Simulation summary

At the HSE06@PBE level, tetragonal LiBGeO4 (I-4) (+2.4% biaxial strain parallel to (001), zero out-of-plane strain) shows a theoretical band-gap energy of 6.48 eV.

According to HSE06, hexagonal AlBN2 (P-6m2) (3 GPa) has a theoretical band-gap energy of 3.29 eV.

According to B3LYP, Ge3Si (R3m) has a theoretical band-gap energy of 1.43 eV.

According to LDA, cubic ordered GeHf0.5Ti0.5O3 (Fm-3m) has a theoretical band-gap energy of 1.75 eV.

At the HSE06@PBE level, rhombohedral ordered InGa0.5Al0.5O3 (R3) (+2.4% biaxial strain parallel to (0001), zero out-of-plane strain) shows a theoretical band-gap energy of 3.23 eV.

At the PBE+D3(BJ) level, orthorhombic CdMg2CuO4 (Pmm2) (6 GPa) shows a theoretical band-gap energy of 0.00 eV.

According to PBE, rhombohedral InSbO2 (R-3m) (lattice fixed to that of InNbO2) has a theoretical band-gap energy of 0.00 eV.

When unstrained Pd0.5Co0.5 (alloy) is measured, the band gap is 0 eV (metallic, no gap). According to PBEsol, CoPd (P3m1) (-0.75% uniaxial strain along [1-100]) has a theoretical band-gap energy of 0.00 eV.

As measured, LiZnN (F-43m) has a band gap of 1.91 eV (at an unstated temperature). According to HSE06, LiZnN (P-43m) has a theoretical band-gap energy of 1.86 eV.

When Sr4Ti3O10 (I4/mmm) is measured, the band gap is 3.39 eV (film, 49.3 nm, in the basal plane, ellipsometry and reflectivity). At the PBEsol level, n = 3 Ruddlesden–Popper Sr4Ti3O10 shows a theoretical band-gap energy of 1.74 eV.

At the vdW-DF level, tetragonal In5NAs4 (I-4m2) shows a theoretical band-gap energy of 0.00 eV.

At the rev-vdW-DF2 level, orthorhombic ordered Al0.5Ga0.5N (Pmma) shows a theoretical band-gap energy of 1.48 eV.

Experiment gives GeO2 (P42/mnm) a band gap of 4.68 eV (rutile). At the PBE level, tetragonal germanium dioxide shows a theoretical band-gap energy of 1.52 eV.

At the PBE+D3(BJ) level, monoclinic ordered In0.5GaAl0.5O3 (Cm) shows a theoretical band-gap energy of 2.41 eV.

According to HSE06@PBE, a nanosheet of SnSSe has a theoretical band-gap energy of 1.65 eV.

At the PBE+SOC level, InBN2 (P3m1) shows a theoretical band-gap energy of 0.83 eV.